Simulation summary

trigonal In3Al3N2Sb4 in P3m1, no. 156 was studied in DFT (r2SCAN), where its density of states within about 0.4 eV of the Fermi level equals 0.152 states/eV per atom.
Within DFT (LDA), a 2D form of Cu2MnBr6 (+0.75% equibiaxial in-plane strain) is found to have an ionization energy of 6.0 eV.
Within WC, MnFePd2 in P4/mmm (remark: not the ground state) is found to have a net moment of 1.9 μB/atom.
α-tungstia in P4/nmm, no. 129 (under +1.5% shear between [001] and [110]) was studied in DFT-PBE (remark: doubtful), where its hole mass (harmonic mean over directions) equals 1.689 m_e.
Within DFT-PBEsol, monoclinic Li2FeO3 in C2/m, no. 12 (remark: doubtful: the average over energy may be far from the value at the Fermi level itself, and can even change the other way) is found to have a spin polarisation near the Fermi level of -99.58 %.
SnSi4CGe4 in Cm was studied in DFT (r2SCAN), where its energy of formation equals 0.2 eV/atom.
Within SevenNet-l3i5 (machine-learned potential), trigonal Cu2SnSiO4 in P-3m1, no. 164 is found to have a volume of 12 Å³/atom.
trigonal Pt9Al2Ge in P-3m1, no. 164 (keeping the Ni9Al2Ge lattice) was studied in DFT-PBEsol, where its mean distance to the nearest neighbour equals 2.482 Å and its mean distance from the Pt site to its 12 nearest neighbours equals 2.490 Å.
Experiment gives Ga0.75Al0.25As (alloy, F-43m) a band gap of 1.81 eV (film, 300 K, direct, reflectivity). Within PBE+D3+SOC, trigonal Ga3AlAs4 in P3m1, no. 156 is found to have a calculated smallest direct gap of 0.611 eV.
HfTiO4 in I41md (at 15 GPa) was studied in DFT-PBE, where its hole mass (harmonic mean over directions) equals 1.976 m_e.
tetragonal HgZn in P4/mmm, no. 123 was studied in DFT-PBE (remark: doubtful), where its mean Fermi velocity equals 13.03 10⁵ m/s.
Experiment gives NbN (Fm-3m) a volume of 10.50 Å³/atom (diffraction). cubic niobium(III) nitride in Fm-3m, no. 225 was studied in DFT (r2SCAN), where its volume equals 11 Å³/atom.
monoclinic As2P5I3 in Cm, no. 8 (pressure: 4 GPa) was studied in PBE+D3(BJ), where its longest distance from P to its first shell of neighbours equals 2.473 Å and its change in volume equals -15.47 %.
tetragonal Ba3Pb2 in P4_32_12, no. 96 was studied in PET-OMAD-S (machine-learned potential), where its volume equals 40 Å³/atom.
orthorhombic Al3PAs2 in Imm2, no. 44 was studied in PBE0@PBE, where its calculated smallest direct gap equals 2.937 eV.
When CoFe (Pm-3m) is measured, the volume is 11.66 Å³/atom (diffraction). Within MACE-MPA-0 (machine-learned potential), trigonal CoFe in P-3m1, no. 164 is found to have a volume of 12 Å³/atom.
hexagonal Ag2Hg in P-6m2, no. 187 was studied in PBE+D3(BJ), where its energy of formation equals 0.1 eV/atom.
hexagonal zinc monosulfide was studied in Stillinger-Weber (force field), where its lowest optical phonon at the zone centre (negative if imaginary) equals 84.95 cm⁻¹.
Within DFT-PBE, In2ClBr in P4/mmm is found to have a volume of 30 Å³/atom.
orthorhombic Co3Ni3Cu2 in Pmm2, no. 25 ((100) biaxial strain, ε = +1%) was studied in DFT-PBEsol, where its volume equals 11 Å³/atom.
Within PBE+D3(BJ), trigonal Sn3S5Se in P3m1, no. 156 ((0001) in-plane biaxial strain of -2.25%, no out-of-plane cell relaxation) is found to have a mean distance to the nearest neighbour of 2.577 Å, a shortest distance from S to its first shell of neighbours of 2.564 Å and a longest distance from S to its first shell of neighbours of 2.569 Å.
In the lab, unstrained GaN (zincblende, F-43m) shows a band gap of 3.3 eV (0 K, direct). beta-gallium mononitride (uniaxial strain ∥ [001]: +1.6%) was studied in GW (G0W0@PBE), where its calculated band gap equals 2.3 eV.
cubic BaSrHfTiO6 in F-43m, no. 216 was studied in DFT-PBE (remark: doubtful), where its hole mass (harmonic mean over directions) equals 1.252 m_e.
Within DFT (LDA), monoclinic VSn2S2Se4 in Cm, no. 8 is found to have a net moment of 0.1 μB/atom.
trigonal MgCdSSe in P3m1, no. 156 (+3.6% strain along the [11-20] axis, no transverse cell relaxation) was studied in PBE0@PBE, where its calculated band gap equals 3.2 eV.
Experiment gives ZrGeO4 (I41/a) a bulk modulus of 238 GPa (high-pressure angle-dispersive powder X-ray diffraction). Within DFT-PBE, monoclinic zirconium orthogermanate in P2/c, no. 13 is found to have a bulk modulus of 164 GPa.
tetragonal AgNaNiF4 in I4mm, no. 107 was studied in DFT-PBEsol, where its energy of formation equals -1.7 eV/atom.
monoclinic WMoRu3Co3 in Pm, no. 6 was studied in DFT (r2SCAN), where its volume equals 13 Å³/atom.
monoclinic Hf2TiIrSi4 in Pm, no. 6 (uniaxial strain ∥ [010]: -0.75%) was studied in PET-OMAD-S (machine-learned potential), where its energy relative to the unstrained cell equals -0.016 meV/atom and its uniaxial stress, positive in tension equals 0.459 GPa.
Within DFT-PBEsol, trigonal CoZn5O6 in P3m1, no. 156 ((0001) biaxial strain, ε = +1%) (remark: doubtful) is found to have a density of states within about 0.4 eV of the Fermi level of 0.183 states/eV per atom and a spin polarisation near the Fermi level of -83.11 %.
Within DFT-PBEsol, CuZnO2 in R3m is found to have an energy of formation of -0.9 eV/atom.
trigonal RbLiS2 in P3m1, no. 156 was studied in PET-OMat-S (machine-learned potential), where its lowest optical phonon at the zone centre (negative if imaginary) equals -146.7 cm⁻¹.